Q: What does PBEsol, quasi-harmonic to first order give for TbTl7 in Fm-3m?
A: The average linear thermal expansion coefficient at room temperature (PBEsol) is 25.0 ppm/K, the PBEsol Grüneisen parameter γ at room temperature is 2.24 and the isochoric thermal pressure coefficient at room temperature calculated with the PBEsol functional is 3.44 MPa/K.

Task: estimate the DFT (r2SCAN) result for barium copper sulfur fluoride (BaCuSF) in P4/nmm.
Answer: volume per atom 19.0 A^3/atom

Task: estimate the optB86b-vdW result for PbBi2Po2S2 in R-3m.
Answer: crystal density 8.49 g/cm^3 and decomposition energy (negative if stable) -2 meV/atom

Task: estimate the hybrid DFT (HSE06) result for Li2PbZrF8 in I-4.
Answer: calculated energy band gap 6.70 eV

Q: What does r²SCAN+rVV10 give for CdZn(OH)4 in P-3m1?
A: The hole effective mass in the heaviest direction is 2.08 m_e, the splitting between the top two valence bands at the VBM is 0.49 eV, the minimum energy separation to the next conduction band for states near the CBM is 2.17 eV, the minimum energy spacing between the highest and second-highest valence bands near the band edge is 0.00 eV and the hole effective mass averaged in the layer plane is 1.06 m_e.

Q: What does hybrid DFT (HSE06) give for Hg2SnSe4 in Pc?
A: The calculated lowest direct bandgap is 1.13 eV, the crystal density is 6.73 g/cm^3 and the decomposition energy (negative if stable) is 0 meV/atom.
In the lab, Hg2SnSe4 (thiogallate (defect chalcopyrite), I-4) shows a density of 7.13 g/cm³ (calculated from lattice parameters, X-ray).

Task: estimate the DFT (r2SCAN) result for bismuth antimonate (BiSbO4) in P2/c.
Answer: magnetization M 0.00 μ_B/atom

Task: estimate the DFT (r2SCAN) result for Li10Hf2MoN8 in P2_1/m.
Answer: splitting between the top two valence bands at the VBM 0.04 eV, minimum energy separation to the next conduction band for states near the CBM 0.00 eV, minimum energy spacing between the highest and second-highest valence bands near the band edge 0.00 eV, energy separation between the CBM and the opposite-spin conduction band edge 0.00 eV and abs(Ev↑ − Ev↓) 0.00 eV

Q: What does DFT (r2SCAN) give for LuAlF6 in P4_2/n?
A: The crystal density is 4.52 g/cm^3, the decomposition energy (negative if stable) is 29 meV/atom and the cohesive energy is 5.75 eV atom⁻¹.

Task: estimate the r²SCAN+rVV10 result for K5CuAs2 in P6_3/mmc.
Answer: volume per atom 32.6 A^3/atom
Experiment gives it a volume of 29.38 Å³/atom (diffraction).

Q: What does r²SCAN+rVV10 give for thorium oxyselenide (ThOSe) in P4/nmm?
A: The ε(0) is 23.8.

Q: What does DFT (r2SCAN) give for Pt4CdInSi in P4/mmm?
A: The electrical resistivity due to phonon scattering at room temperature in the direction of highest conductivity, calculated with r²SCAN is 4.02 μΩ·cm, the resistivity anisotropy ρ_max/ρ_min (r2SCAN) is 1.83, the r2SCAN electron-phonon resistivity at 77 K in the Ziman approximation is 1.07 μΩ·cm, the r2SCAN relative temperature coefficient of the electron-phonon resistivity, d(ln ρ)/dT, at room temperature is 0.355 % per K, the Drude relaxation time at room temperature (r2SCAN) is 20.6 fs and the r2SCAN plasma frequency is 6.42 eV.

Q: What does r²SCAN+rVV10 give for NaIn3Bi in P4mm?
A: The volume per atom is 26.6 A^3/atom.

Q: What does DFT-PBEsol give for Na3CaHg2 in P6/mmm?
A: The crystal density is 5.25 g/cm^3 and the electronic DOS g(EF) is 0.44 per eV per atom.

Task: estimate the a constant relaxation time in r²SCAN result for NiHfS2 in P6_3mc (temperature: 600, doping: 21).
Answer: thermopower at 600 K for electron doping of 10²¹ cm⁻³ within the constant scattering time approximation -173 μV/K and CRTA Seebeck coefficient α at a p-type doping level of 10²¹ cm⁻³ and 600 K 36 μV/K

Task: estimate the HSE06, of the electrons alone, at long wavelengths result for rhombohedral perovskite cesium germanium chloride.
Answer: refr. index 1.777 and Δn 0.044